mBJ predicts that Li8ZrO6 (R-3) has a hole mass (harmonic mean over directions) of 1.944 m_e.

PBE0@PBE gives wurtzite ZnS (P6_3mc) (under biaxial strain of -1% in the (0001) plane) a theoretical band gap of 4.14 eV. In the lab, unstrained ZnS (2H, P63mc) shows a band gap of 3.91 eV (2 K, gap at Gamma).

PET-MAD-S 1.6+D3(BJ) (machine-learned potential) predicts that marcasite FeS2 (Pnnm) (+0.8% uniaxial strain along [001]) has a volume of 13.3 Å³/atom. As measured, unstrained FeS2 (Pnnm) has a volume of 13.61 Å³/atom (diffraction).

PET-MAD-S 1.6 (machine-learned potential) predicts that InBNP (Cm) has a volume of 13.5 Å³/atom.

HSE06 gives WPtS4 (C2/m) (at 3 GPa) a theoretical band gap of 0.88 eV.

PBEsol predicts that NiPtSi4 (R-3m) has an energy of formation of -0.46 eV/atom.

PBEsol predicts that stishovite (SiO2) (P4_2/mnm) has an energy of formation of -2.78 eV/atom. In the lab, SiO2 (P42/mnm) shows a formation enthalpy of -874.4 kJ/mol, or -3.0207 eV/atom (stishovite, 298 K).

MACE-MPA-0 (machine-learned potential) predicts that Mn6SiGeC2 (P4/mmm) has an energy of formation of -0.17 eV/atom.